1T-platinum ditelluride | optB88-vdW | volume per atom 26 Å³/atom [experimental value: volume = 24.43 Å³/atom (diffraction)]
InGaS2 (P-6m2), biaxial ε∥ = +1.5%, (0001) plane | PBE+D3(BJ) | volume per atom 24 Å³/atom
ZnSnN2 (R3m) | MACE-MPA-0 (machine-learned potential) | volume per atom 14 Å³/atom
TaN (tantalum nitride) (I41md), biaxial ε∥ = -0.5%, (110) plane | r²SCAN | volume per atom 11 Å³/atom [experimental value: unstrained TaN (P6/mmm): volume = 11.28 Å³/atom (diffraction)]
CsCl-type NbRu | revPBE | volume per atom 16 Å³/atom [experimental value: volume = 16.14 Å³/atom (diffraction)]
Si2CGe (R3m) | GGA-PBEsol | volume per atom 15 Å³/atom
SiSn (Fm-3m), biaxial ε∥ = +0.75%, (001) plane | MACE-MPA-0 (machine-learned potential) | volume per atom 22 Å³/atom
PbGeSi14 (P-42m) | GFN1-xTB (tight binding) | volume per atom 23 Å³/atom
MgLa2MoO6 (R-3) | GGA-PBE | volume per atom 13 Å³/atom
GeSi2O6 (C2) | GGA-PBEsol | volume per atom 13 Å³/atom
W3MoS8 (P-6m2) | vdW-DF-cx | volume per atom 18 Å³/atom
L10 FePd (P4/mmm), at 10 GPa | PET-OMat-S (machine-learned potential) | volume per atom 12 Å³/atom
TcO3 (technetium trioxide) (Pm-3m) | GGA-PBE (remark: doubtful) | volume per atom 13 Å³/atom
NiCuAl2 (P2/m), -1% biaxial strain in the (001) plane | EAM (force field) (remark: doubtful: it relaxed to a cell whose proportions differ from the given one's by over 8%) | volume per atom 14 Å³/atom
murashkoite (iron monophosphide), biaxial ε∥ = -1%, (010) plane | PET-OMat-S (machine-learned potential) | volume per atom 11 Å³/atom [experimental value: unstrained FeP (Pnma): volume = 11.80 Å³/atom (diffraction)]
Cd6Te5Se (P31m), +0.8% biaxial strain in the (0001) plane | bond-order (force field) | volume per atom 33 Å³/atom
AgMnOF3 (P21) | PBE+U | volume per atom 13 Å³/atom
MgCoAu (Amm2), at 5 gigapascals | GGA-PBE | volume per atom 15 Å³/atom
CuInSnO4 (Pmc21) | GGA-PBE | volume per atom 13 Å³/atom
CoAgIr (Imm2) | GGA-PBEsol | volume per atom 14 Å³/atom
La2Au2GeIn (P3m1), +3% uniaxial strain along [1-100] | r²SCAN | volume per atom 25 Å³/atom
bcc gold | MACE-MPA-0 (machine-learned potential) | volume per atom 18 Å³/atom [experimental value: Au (Fm-3m): volume = 16.96 Å³/atom (diffraction)]
LiMnAs (P4/nmm) | GGA-PBEsol | volume per atom 14 Å³/atom
CsRbSn2Cl6 (P4/mmm), at 2 gigapascals | SevenNet-0+D3(BJ) (machine-learned potential) | volume per atom 32 Å³/atom
VNiSi (F-43m) | MACE-MPA-0 (machine-learned potential) | volume per atom 14 Å³/atom
HfTaC2 (P2/m), P2/m site ordering | PET-MAD-S 1.6 (machine-learned potential) | volume per atom 12 Å³/atom
CdFeCr4S8 (F-43m) | GGA-PBEsol (remark: not the ground state) | volume per atom 18 Å³/atom
HgSnNAs (P3m1) | GGA-PBE | volume per atom 23 Å³/atom
InGeSbTe4 (I-4m2) | MACE-MPA-0 (machine-learned potential) | volume per atom 31 Å³/atom
AuSn2Sb2 (Aea2), biaxial ε∥ = -1%, (001) plane | SevenNet-0 (machine-learned potential) | volume per atom 27 Å³/atom
A15 Nb3Ga | MACE-MPA-0 (machine-learned potential) | volume per atom 17 Å³/atom [experimental value: volume = 17.21 Å³/atom (diffraction)]
Zr2HfCN2 (P3m1) | GGA-PBE | volume per atom 12 Å³/atom